Computed values

With GGA-PBEsol, we obtain for Pb<sub>2</sub>TeS (space group #123) a cell volume per atom of 30 A^3/atom.
Calculations on rock-salt PbSe (space group Fm-3m) (-1% biaxial strain in the (111) plane) with SCAN yield a cell volume per atom of 29 A^3/atom. In experiments on unstrained PbSe (Fm-3m), the volume is 28.45 Å³/atom (120 K, diffraction).
Calculations on rock-salt TiN (space group Fm-3m) (+2% uniaxial strain along [111]) with GFN1-xTB (tight binding) yield a cell volume per atom of 9 A^3/atom. As measured, unstrained TiN (Fm-3m) has a volume of 9.49 Å³/atom (diffraction).
With PET-OMAD-S (machine-learned potential), we obtain for NaPb (space group P4/mmm) a cell volume per atom of 27 A^3/atom. As measured, NaPb (I41/acd) has a volume of 31.04 Å³/atom (diffraction).
With PET-MAD-S 1.6 (machine-learned potential), we obtain for Nb2SC MAX phase (space group P63/mmc) a cell volume per atom of 14 A^3/atom.
Calculations on double perovskite Ba2MgWO6 (space group Fm-3m) with LDA yield a cell volume per atom of 13 A^3/atom. In experiments on it, the volume is 13.35 Å³/atom (diffraction).
With PET-OMAD-S (machine-learned potential), we obtain for Ta<sub>2</sub>Si (space group #140) (8 GPa) a cell volume per atom of 15 A^3/atom.
Calculations on Li<sub>3</sub>Al<sub>2</sub> (space group #166) with GGA-PBEsol yield a cell volume per atom of 16 A^3/atom.
Calculations on PtRu<sub>3</sub> (space group #187) with MACE-MPA-0 (machine-learned potential) yield a cell volume per atom of 14 A^3/atom.
With GGA-PBEsol, we obtain for ZrTiO<sub>4</sub> (space group #119) a cell volume per atom of 13 A^3/atom.
Calculations on Al<sub>4</sub>PSb<sub>3</sub> (space group #160) with PET-OMat-S (machine-learned potential) yield a cell volume per atom of 28 A^3/atom.
With GFN1-xTB (tight binding), we obtain for InGa<sub>3</sub>P<sub>4</sub> (space group #115) a cell volume per atom of 23 A^3/atom.
Calculations on In<sub>2</sub>GaN<sub>3</sub> (space group #164) (+3% biaxial strain parallel to (0001)) with MACE-MPA-0 (machine-learned potential) yield a cell volume per atom of 12 A^3/atom.
Calculations on LiAsCl<sub>6</sub> (space group #148) with r²SCAN yield a cell volume per atom of 23 A^3/atom.
Calculations on Rb<sub>4</sub>I<sub>3</sub>F (space group #221) with PET-OMAD-S (machine-learned potential) yield a cell volume per atom of 44 A^3/atom.
With PET-OMAD-S (machine-learned potential), we obtain for AgCd (space group #221) (1.5 GPa) a cell volume per atom of 18 A^3/atom. When AgCd (Pm-3m) at ambient pressure is measured, the volume is 18.46 Å³/atom (diffraction).
Calculations on SrAgTeF (space group P4/nmm) with LDA yield a cell volume per atom of 21 A^3/atom.
Calculations on frankdicksonite (BaF<sub>2</sub>) with LDA yield a cell volume per atom of 18 A^3/atom. Experimentally, BaF2 (Fm-3m) has a volume of 19.86 Å³/atom (diffraction).
Calculations on fluorite-type AuIn<sub>2</sub> (-2% strain applied along the [110] axis) with PET-MAD-S 1.6 (machine-learned potential) yield a cell volume per atom of 24 A^3/atom. In the lab, unstrained AuIn2 (Fm-3m) shows a volume of 22.91 Å³/atom (diffraction).
Calculations on Mg<sub>2</sub>TiSnO<sub>6</sub> (space group #146) with GGA-PBE yield a cell volume per atom of 11 A^3/atom.
Calculations on antifluorite Rb<sub>2</sub>Se (space group #225) with GGA-PBE yield a cell volume per atom of 44 A^3/atom. When it is measured, the volume is 42.97 Å³/atom (diffraction).
With GGA-PBEsol, we obtain for TlYTe<sub>2</sub> (space group #166) a cell volume per atom of 33 A^3/atom.
With rev-vdW-DF2, we obtain for hcp Lu a cell volume per atom of 28 A^3/atom. Experiment gives Lu (P63/mmc) a volume of 29.69 Å³/atom (diffraction).
Calculations on fcc Pd (-3% biaxial strain parallel to (001)) with GGA-PBEsol yield a cell volume per atom of 14 A^3/atom. Experiment gives unstrained Pd (Fm-3m) a volume of 14.71 Å³/atom (diffraction).